[r²SCAN+rVV10] W3MoGeSi7 (Cm): average DOS within approximately ±0.4 eV of the Fermi level = 0.109 states/eV per atom
[PET-MAD-S 1.6 (machine-learned potential)] Al2Cu (I4/mcm), at 9 GPa: cell volume per atom = 13.5 Å³/atom; vs experiment: Al2Cu (I4/mcm) at ambient pressure: volume 14.96 Å³/atom (diffraction)
[r2SCAN meta-GGA] AlAsBiGa (I2_12_12_1), +1% biaxial strain in the (001) plane: strain energy E_s = 1.450 meV/atom, mean in-plane stress σ_∥ (positive = tensile) = 0.877 GPa
[DFT-LDA] GePdPtSi (Pmn2_1): average DOS within approximately ±0.2 eV of the Fermi level = 0.227 states/eV per atom
[MACE-MPA-0 (machine-learned potential)] CdHfO3 (C2/m): cell volume per atom = 14.6 Å³/atom
[rVV10] PtOTe (P3m1) (remark: doubtful): average DOS within approximately ±0.2 eV of the Fermi level = 0.106 states/eV per atom
[PBE+D3(BJ)] HfSiTe (P4/nmm) (remark: without LO-TO splitting): highest-frequency Γ mode without LO–TO splitting = 326 cm^-1
[LAK] Ir2PdPtSi4 (Pm): formation energy from the elements = -0.64 eV/atom
[SCAN] L11 AgPt (R-3m): average DOS within approximately ±0.2 eV of the Fermi level = 0.372 states/eV per atom, mean carrier speed at the Fermi energy = 8.996 10⁵ m/s
[DFT (PBEsol)] rhombohedral IKO3: D_calc = 4.175 g/cm^3, mean nearest-neighbour (NN) spacing = 2.054 Å, unit cell dimension a = 6.160 Å, c lattice constant = 7.770 Å, d_avg (O site to first-shell neighbours) = 1.839 Å; vs experiment: IKO3 (monoclinic): density 3.93 g/cm³ (305 K)
[optB86b-vdW] Ge2BiGaTe5 (P3m1), P3m1 order with 30% unlike pairs (remark: doubtful: it includes the strain energy of another functional's geometry): formation energy from the elements = -0.14 eV/atom
[r2SCAN meta-GGA] LiNiOS (P3m1): average DOS within approximately ±0.2 eV of the Fermi level = 0.529 states/eV per atom, mean carrier speed at the Fermi energy = 3.029 10⁵ m/s
[DFT (PBEsol)] AgCl2Rb (P4/mmm): C33 = 63.95 GPa, C44 = 5.73 GPa
[PET-OMat-S (machine-learned potential)] Bi2GaTl (P4/mmm), +1.6% uniaxial strain along [100]: cell volume per atom = 29.7 Å³/atom
[DFT (PBE)] rhombohedral Sb (R-3m) (remark: doubtful): average DOS within approximately ±0.2 eV of the Fermi level = 0.062 states/eV per atom
[MEAM (force field)] Fe2MnNi5 (C222), +2% biaxial strain in the (001) plane: strain energy E_s = 8.703 meV/atom, mean in-plane stress σ_∥ (positive = tensile) = 5.968 GPa
[PET-OMat-S (machine-learned potential)] ClCs2PRb2 (R-3m): lowest ω_opt(Γ) (< 0 if imaginary) = 35.94 cm^-1
[DFT (PBEsol)] Bi2FeAlO6 (P4/mmm), at 4.5 GPa (remark: doubtful): maximum site-projected spin moment = 1.841 μ_B
[DFT (PBEsol)] CoSi4Zr (Amm2): cell volume per atom = 13.9 Å³/atom
[DFT (PBEsol)] Ga2InP2Sb (I-4m2) (remark: without LO-TO splitting): highest-frequency Γ mode without LO–TO splitting = 329 cm^-1
[DFT (PBEsol)] AsF6Li (R-3), -3% uniaxial strain along [11-20], other dimensions held: mean nearest-neighbour (NN) spacing = 1.799 Å, minimum first-shell coordination distance d_min of As = 1.769 Å, maximum first-shell As–neighbour separation r_max = 1.771 Å
[PET-MAD-S 1.6 (machine-learned potential)] NbSi2Ti (P4/mmm): formation energy from the elements = -0.38 eV/atom
[DFT (PBEsol)] LiNbO3 (C2/m) (remark: doubtful: it includes the strain energy of another functional's geometry): total energy with respect to the R-3c structure = 20.88 meV/atom
[PBEsol0] PbSnI4 (R-3m): theoretical direct gap E_g,dir = 3.095 eV